{"compound": "orthorhombic BaLaDyMgSe₂S₃", "space_group": "Cmc2₁", "method": "DFT (PBE)", "volume [Å3/atom]": 26.0}
{"compound": "fluorite-type cobalt(II) hydride", "method": "r2SCAN meta-GGA", "calculated electronic band gap [eV]": 0.00}
{"compound": "trigonal Na₅V₄O₈ (sodium vanadium oxide)", "space_group": "P3̄m1", "method": "r2SCAN meta-GGA", "calculated density [g cm⁻³]": 3.87, "atomization energy per atom [eV atom⁻¹]": 4.99, "D(EF) [per eV per atom]": 0.112}
{"compound": "monoclinic Li₃NbO₄ (trilithium niobate)", "space_group": "P2/c", "system": "compare: structure", "method": "PBE against the same structure", "E_PBE − E_PBE(lower structure in the trial's report) [meV per atom]": 5}
{"compound": "hexagonal InAlO₃ (indium aluminum oxide)", "space_group": "P6₃/mmc", "method": "r2SCAN meta-GGA", "magnetization M [μB/atom]": 0.00}
{"compound": "tetragonal CdCrO₄ (cadmium(II) chromate)", "space_group": "I4₁/amd", "method": "DFT (PBE)", "volume [Å3/atom]": 13.5, "observed": "CdCrO4 (Cmcm): volume = 14.29 Å³/atom (diffraction)"}
{"compound": "RbNiF3", "space_group": "P63/mmc", "method": "r2SCAN+U", "calculated density [g cm⁻³]": 4.25, "observed": "RbNiF3 (6H, P63/mmc): density = 4.74 g/cm³ (powder, X-ray density, X-ray diffraction)"}
{"compound": "LaIrS3", "space_group": "Pnma", "method": "DFT (PBE)", "calculated density [g cm⁻³]": 7.18, "formation energy with respect to competing phases [meV per atom]": 9, "atomization energy per atom [eV atom⁻¹]": 5.43}
{"compound": "orthorhombic KAlS₂ (potassium aluminum sulfide)", "space_group": "P2₁2₁2₁", "method": "r2SCAN+rVV10", "calculated density [g cm⁻³]": 2.22, "atomization energy per atom [eV atom⁻¹]": 4.19}
{"compound": "Hg2AsCl2", "space_group": "C2/m", "method": "r2SCAN+rVV10", "volume [Å3/atom]": 25.3}
{"compound": "tetragonal NaRhP (sodium rhodium phosphide)", "space_group": "P4/nmm", "system": "spin-restricted", "method": "r2SCAN meta-GGA", "B0 [GPa]": 66}
{"compound": "rhombohedral Cs₂AgGaBr₆ (cesium silver gallium bromide)", "space_group": "R3̄m", "method": "r2SCAN+rVV10", "E_f [eV atom⁻¹]": -1.31}